Computed values

rhombohedral Y2Fe17 [R-3m] was studied in r²SCAN, where its magnetic moment per atom equals 2.26 Bohr magnetons per atom. As measured, Y2Fe17 (R-3m) has a saturation moment per atom of 1.737 μB (10 K, neutron powder diffraction).
Within r²SCAN, orthorhombic YPd2Ge [#62] is found to have a magnetic moment per atom of 0.00 Bohr magnetons per atom.
Within r²SCAN, monoclinic TiNb5C4 [#12] is found to have a magnetic moment per atom of 0.00 Bohr magnetons per atom.
orthorhombic Zr3Ag4Zn2 [#66] was studied in r2SCAN+rVV10, where its magnetic moment per atom equals 0.00 Bohr magnetons per atom.
Ca2ZnP2 [Cmc21] was studied in r2SCAN+rVV10, where its magnetic moment per atom equals 0.00 Bohr magnetons per atom.
LiBi [P4/mmm] was studied in r2SCAN+rVV10, where its magnetic moment per atom equals 0.00 Bohr magnetons per atom.
gamma-MgH2 [Pbcn] was studied in r2SCAN+rVV10, where its magnetic moment per atom equals 0.00 Bohr magnetons per atom.
rock-salt GaTe [Fm-3m] was studied in r²SCAN, where its magnetic moment per atom equals 0.00 Bohr magnetons per atom.